First-principles data

Q: What does r2SCAN give for ScCa₂SbO₆ (Fm3̄m)?
A: The volume is 13 Å³/atom.

Q: What does r2SCAN give for CdSbSe₂Cl (C2/m)?
A: The volume is 27 Å³/atom.

Experiment gives PbS (Fm-3m) a volume of 25.98 Å³/atom (200 K, diffraction).
Q: What does PBEsol give for galena (PbS) (Fm3̄m)?
A: The volume is 26 Å³/atom.

In experiments on KPrS2 (R-3m), the volume is 27.77 Å³/atom (302 K, diffraction).
Task: estimate the PBEsol result for KPrS2 (R-3m).
Answer: volume 27 Å³/atom

Task: estimate the PET-OMat-S (machine-learned potential) result for AlW₅Ti₆ (Immm) (+3% [100] uniaxial strain).
Answer: volume 16 Å³/atom

Experiment gives MoMnBa2O6 (Fm-3m) at ambient pressure a volume of 13.62 Å³/atom (diffraction).
Task: estimate the PET-OMat-S (machine-learned potential) result for MoMnBa₂O₆ (Fm3̄m) (external pressure of 10 GPa).
Answer: volume 13 Å³/atom

Experiment gives unstrained CuCNS (Pbca) a volume of 16.53 Å³/atom (diffraction).
Q: What does r2SCAN give for β-CuCNS (P6₃mc) (-3% [112̄0] uniaxial strain)?
A: The volume is 17 Å³/atom.

Task: estimate the r2SCAN result for CuLa₃ (Pnma).
Answer: volume 31 Å³/atom

Task: estimate the r2SCAN result for Al₃Cu₃Ag (I4mm).
Answer: volume 14 Å³/atom

Q: What does SCAN give for LuSbO₄ (I4₁/amd)?
A: The volume is 14 Å³/atom.

Task: estimate the r2SCAN result for NaGeBiTe3 (P3m1) (+1% uniaxial strain along [0001]).
Answer: volume 31 Å³/atom

Task: estimate the SevenNet-l3i5 (machine-learned potential) result for Ni3P2 (P-4m2) (+1% uniaxial strain along [100]).
Answer: volume 12 Å³/atom

Q: What does PBEsol give for K2ZrBr5Cl (I4mm)?
A: The volume is 31 Å³/atom.

Q: What does MACE-MPA-0 (machine-learned potential) give for Nb₂CaS₆ (C2/m)?
A: The volume is 25 Å³/atom.

In experiments on C14H8O2 (P21/c) at ambient pressure, the volume is 9.93 Å³/atom (260 K, diffraction).
Task: estimate the r2SCAN+D3(BJ) result for C₁₄H₈O₂ (P2₁/c) (external pressure of 1.5 GPa).
Answer: volume 9 Å³/atom

Q: What does PBEsol give for Al₂Ni₄IrRuC (P4/mmm)?
A: The volume is 12 Å³/atom.

Q: What does r2SCAN give for ordered Sn₀.₅Ge₀.₅Se (Pmmm)?
A: The volume is 25 Å³/atom.

Q: What does r2SCAN+D3(BJ) give for W₃Se₄STe (Cm) (external pressure of 2 GPa)?
A: The volume is 20 Å³/atom.

Q: What does WC give for CoPd2 (Cmcm) (spins parallel)?
A: The volume is 13 Å³/atom.

Q: What does r2SCAN give for GaLa₂Te (R3̄m)?
A: The volume is 33 Å³/atom.

Q: What does r2SCAN+D3(BJ)-ATM give for InRu₄Nb₃ (R3̄m) (-0.75% (0001) biaxial strain)?
A: The volume is 16 Å³/atom.

Q: What does PBEsol give for KSbF₆ (Fm3̄m)?
A: The volume is 23 Å³/atom.

Q: What does PET-OMAD-S+D3(BJ) (machine-learned potential) give for C₆BrCl₂N₃O₆ (C2) (external pressure of 1.5 GPa)?
A: The volume is 15 Å³/atom.

Q: What does OFR2 give for Al₅W (R32) (+2% (101̄0) biaxial strain)?
A: The volume is 15 Å³/atom.

Task: estimate the LDA result for AlCsSe₂ (Immm) (external pressure of 8 GPa).
Answer: volume 25 Å³/atom

Task: estimate the LDA result for NbRh4Al (F-43m).
Answer: volume 15 Å³/atom

Task: estimate the PET-OMat-S (machine-learned potential) result for VMoCu14 (Imm2).
Answer: volume 12 Å³/atom

Q: What does HSEsol give for Ni₅Ir (P6̄2m) (external pressure of 8 GPa) (remark: doubtful)?
A: The volume is 11 Å³/atom.

Task: estimate the r2SCAN result for Hg₃CdBe₃S₇ (R3m) (+1% [0001] uniaxial strain).
Answer: volume 21 Å³/atom

Task: estimate the N12 result for ordered Cd₀.₄Hg₀.₆S₀.₄Se₀.₆ (Cm).
Answer: volume 28 Å³/atom

Q: What does MACE-MPA-0 (machine-learned potential) give for Fe₂CuInSe₄ (I4̄2m)?
A: The volume is 24 Å³/atom.

Task: estimate the r2SCAN result for ordered Hg₀.₂Cd₀.₈S₀.₆Se₀.₄ (Imm2).
Answer: volume 27 Å³/atom